When MgPt4AgSb in P4/mmm is calculated with PBEsol, the formation enthalpy is -0.4 eV per atom.
When tetragonal FePtCu₂ in P4mm is calculated with PBEsol, the bulk modulus B_0 is 193 GPa.
We ran r2SCAN on In3PAs2 in Imm2 and found that its lattice parameter a is 4.273 Å, its lattice parameter b is 12.81 Å, its cell parameter along the c axis is 6.036 Å, its density ρ is 5.278 g cm⁻³ and its average distance from each atom to its closest neighbor is 2.589 Å.
When rhombohedral ZnIn₂Se₄ in R3m is calculated with vdW-DF-cx (remark: without LO-TO splitting), the highest phonon wavenumber at q = 0 (without LO–TO splitting) is 235 cm^-1.
We ran HSE12s on tetragonal Ni₃InAl₂ in P4/mmm and found that its V/N is 13 Å³ per atom.
We ran PBEsol on trigonal HfNb₅C₃N₃ in P3m1 (remark: without LO-TO splitting) and found that its highest phonon wavenumber at q = 0 (without LO–TO splitting) is 741 cm^-1.
We ran PBEsol on rhombohedral ordered Mg₀.₅Hg₀.₅S in R3̄m (P = 6 GPa) and found that its V/N is 21 Å³ per atom.
We ran r2SCAN on tetragonal NbRhAl₂ in P4/mmm and found that its density ρ is 6.962 g cm⁻³, its average distance from each atom to its closest neighbor is 2.631 Å, its lattice parameter a is 2.939 Å, its cell parameter along the c axis is 6.895 Å and its avg. NN distance at the Rh site (8 neighbors) is 2.557 Å.
When La2RhCuC in P4/mmm is calculated with PET-MAD-S 1.6 (machine-learned potential), the c44 is 15.85 GPa, the Poisson's ratio from the Hill-averaged bulk and shear moduli is 0.345, the longitudinal sound velocity v_l (polycrystalline) is 4.557 km/s, the polycrystalline transverse sound velocity is 2.216 km/s and the Debye temperature (elastic) is 266.0 K.
We ran PBEsol on rhombohedral ordered SnSe₀.₅S₁.₅ in R3̄m (ε_biax = +2.4% in the (0001) plane) and found that its lowest zone-centre optic mode frequency (negative when imaginary) is 52.96 cm^-1.
When rocksalt InAs (uniaxial [110] strain of -4.5%, laterally clamped) is calculated with r2SCAN+D3(BJ), the DOS near E_F (about ±0.2 eV) is 0.489 states/eV per atom, the ⟨v_F⟩ is 8.112 10⁵ m/s and the uniaxial stress (tension positive) is -6.907 GPa.
When stannite Cu₂CdSnSe₄ in I4̄2m (ε_biax = -3.6% in the (100) plane) is calculated with CHGNet 0.3.0 (machine-learned potential), the V/N is 25 Å³ per atom. When unstrained Cu2CdSnSe4 (I-42m) is measured, the volume is 24.26 Å³/atom (diffraction).
We ran PBEsol on Al2B3P5 in Imm2 and found that its G_VRH is 83.46 GPa, its Young's modulus (Voigt–Reuss–Hill average) is 203.1 GPa, its Poisson's ratio from the Hill-averaged bulk and shear moduli is 0.217, its Vickers hardness (empirical model) is 12.60 GPa, its longitudinal sound velocity v_l (polycrystalline) is 9.178 km/s and its polycrystalline transverse sound velocity is 5.519 km/s.
We ran HSE06 on monoclinic ordered Na₁.₅Li₀.₅SrO₂ in Cm and found that its calculated bandgap is 4.4 eV.
When tetragonal Ta₂Ga in I4/mmm is calculated with RPA@r2SCAN, the formation enthalpy is -0.2 eV per atom.
We ran PET-OMat-S+D3(BJ) (machine-learned potential) on trigonal Bi₄Sb₂S₃ in P3̄m1 (ε_biax = +2.25% in the (0001) plane, all other strains zero) and found that its ΔE vs. the undeformed cell is 10.16 meV per atom and its average in-plane stress (tensile positive) is 2.475 GPa.
When tetragonal HfTi₂Ga in P4/mmm is calculated with PET-MAD-S 1.6 (machine-learned potential), the V/N is 17 Å³ per atom.
We ran HSE06 on anti-ThCr2Si2-type Gd₂BiO₂ (uniaxial [001] strain of +0.5%) and found that its calculated bandgap is 0.0 eV.
When tetragonal Ru₂PtPd in P4/mmm (with the lattice vectors of Fe₂PtPd) is calculated with PBEsol (remark: without LO-TO splitting), the highest phonon wavenumber at q = 0 (without LO–TO splitting) is 255 cm^-1.
When monoclinic CuHg₂InTe₄ in Cm (ε_biax = +2.4% in the (010) plane) is calculated with vdW-DF, the V/N is 38 Å³ per atom.
We ran LC-ωPBE on SrV2PdSe8 in P-3 and found that its calculated bandgap is 4.9 eV.
When hexagonal BaPtSe in P6₃/mmc is calculated with SCAN, the calculated bandgap is 0.0 eV.
When hexagonal MnNi₅ in P6̄m2 is calculated with PET-OMat-S (machine-learned potential), the formation enthalpy is 0.0 eV per atom.
When orthorhombic ZrMo₃B₄ in Pmm2 is calculated with r2SCAN, the intrinsic resistivity at 300 K is 25 micro-ohm cm.
When cubic NiZrF₆ in Fm3̄m is calculated with PBEsol, the V/N is 16 Å³ per atom.
When tetragonal Al₃As₂Sb in I4̄m2 is calculated with HSE06, the calculated bandgap is 1.8 eV.
When rhombohedral Ta₂Nb₃V in R3̄m is calculated with HSE06, the V/N is 17 Å³ per atom.
When monoclinic Y₆Sb₃AsSe₂ in C2 is calculated with PBEsol, the V/N is 26 Å³ per atom.
We ran r2SCAN-L on tetragonal CaPd₂Ge₂ in I4/mmm and found that its DOS near E_F (about ±0.2 eV) is 0.538 states/eV per atom.
When monoclinic ordered GeS₀.₅Te₁.₅ in Cm is calculated with LDA (remark: doubtful: it includes the strain energy of another functional's geometry), the formation enthalpy is 0.0 eV per atom.
When monoclinic Y₃AsSe₂ in C2/m is calculated with r2SCAN, the lattice parameter a is 7.087 Å, the lattice parameter b is 4.092 Å, the cell parameter along the c axis is 10.01 Å, the density ρ is 5.714 g cm⁻³, the average distance from each atom to its closest neighbor is 2.869 Å and the average distance between As and its 6 nearest neighbours is 2.850 Å.
When CsTaO3 in Pm-3m is calculated with PBE0, the calculated bandgap is 3.8 eV.